At the r2SCAN meta-GGA level, ordered Rb0.5Na0.5Tl2 (P6/mmm, No. 191) shows a calculated E_g^SOC of 0.00 eV. According to r2SCAN+rVV10, Tl3MnSb2Te6 (C2/m, No. 12) has a calculated E_g^SOC of 0.00 eV. According to HSE06 hybrid DFT, stannous selenide (Fmm2, No. 42) has a calculated E_g^SOC of 0.00 eV. Experimentally, SnSe (orthorhombic layered (GeS type), Pnma) has a band gap of 0.8 eV (single crystal, 300 K, optical reflectance). At the HSE06 hybrid DFT level, ordered CuSb0.5As0.5 (Amm2, No. 38) shows a calculated E_g^SOC of 0.00 eV. According to r2SCAN meta-GGA, TaCu2Zn (P4mm, No. 99) has a calculated E_g^SOC of 0.00 eV. At the HSE06 hybrid DFT level, BaCaInN (Cmcm, No. 63) shows a calculated E_g^SOC of 0.00 eV. According to r2SCAN meta-GGA, Sc2MgAu2 (P4/mbm, No. 127) has a calculated E_g^SOC of 0.00 eV. At the r2SCAN meta-GGA level, Au5As (P4/mmm, No. 123) shows a calculated E_g^SOC of 0.00 eV. According to HSE06 hybrid DFT, Sr2BiTe (Cmcm, No. 63) has a calculated E_g^SOC of 0.00 eV. At the r2SCAN meta-GGA level, Y2Au2Sn3 (Cmcm, No. 63) shows a calculated E_g^SOC of 0.00 eV. At the r2SCAN meta-GGA level, Hf6NiIr5 (Immm) shows a calculated E_g^SOC of 0.00 eV. According to r2SCAN+rVV10, Tl3U2TiSe6 (C2/m, No. 12) has a calculated E_g^SOC of 0.00 eV.